Simulation summary

Calculations on L12 PdAu3 (Pm-3m) with revTPSS yield an average volume per atom of 16.3 Å3/atom.
With GGA-PBE, we obtain for calcite CaCO3 (R-3c) a length of lattice vector a of 5.043 Å and a lattice constant c of 17.259 Å. In experiments on it, a = 4.976, c = 16.992 Å (diffraction).
With PBE0, we obtain for B2 AuCs (at the r²SCAN equilibrium geometry) a calculated E_g^dir of 2.39 eV.
Calculations on dioptase (CuSiO3·H2O) with PBE0 yield a B_0 of 99 GPa.
Calculations on diamond cubic Si with optB86b-vdW yield a B_0 of 91 GPa. Experiment gives Si (Fd-3m) a bulk modulus of 99 GPa (experimental reference value).
Calculations on CdBi2S4 (No. 12) with BEEF-vdW yield an average volume per atom of 26.4 Å3/atom.
Calculations on α-GeSe (Pnma) with LDA yield a static k value of 37.8.
With r2SCAN0, we obtain for C15 LuFe2 (Fd-3m) a length of lattice vector a of 7.485 Å. When it is measured, a = 7.217 Å.
Calculations on BN (No. 216) with revTPSS yield a length of lattice vector a of 3.615 Å. Measurements on it find a = 3.615 Å (cubic (fcc)).
With vdW-DF3-opt2, we obtain for AlNb4C3 MAX phase a ΔH_f of -0.64 eV atom⁻¹.
With r²SCAN, we obtain for orthorhombic IrV a site-resolved spin magnetic moment of V of 0.28 μ_B.
Calculations on szomolnokite (FeSO4·H2O) with vdW-DF2 yield a ΔH_f of -1.20 eV atom⁻¹. Measurements on it find a formation enthalpy of -297.3 kcal/mol for FeSO4(H2O) (szomolnokite).
Calculations on LaPO4 (P21/c) with r2SCAN+D3 yield a length of lattice vector a of 6.494 Å, a lattice parameter b of 7.071 Å, a lattice constant c of 8.279 Å and a unit-cell angle β of 126.60 degrees. Experiment gives it a = 6.839, b = 7.075, c = 6.508 Å (monazite, P21/n setting, powder XRD, on the paper's own axes).
Calculations on V2AlC MAX phase (P63/mmc) with GGA-PBEsol yield an average volume per atom of 11.7 Å3/atom.
With optB86b-vdW, we obtain for orthorhombic SnCaO3 an average volume per atom of 12.5 Å3/atom. Measurements on it find a volume of 12.42 Å³/atom (diffraction).
With r2SCAN0, we obtain for L12 Mn3Ir (Pm-3m) a ΔH_f of -0.35 eV atom⁻¹.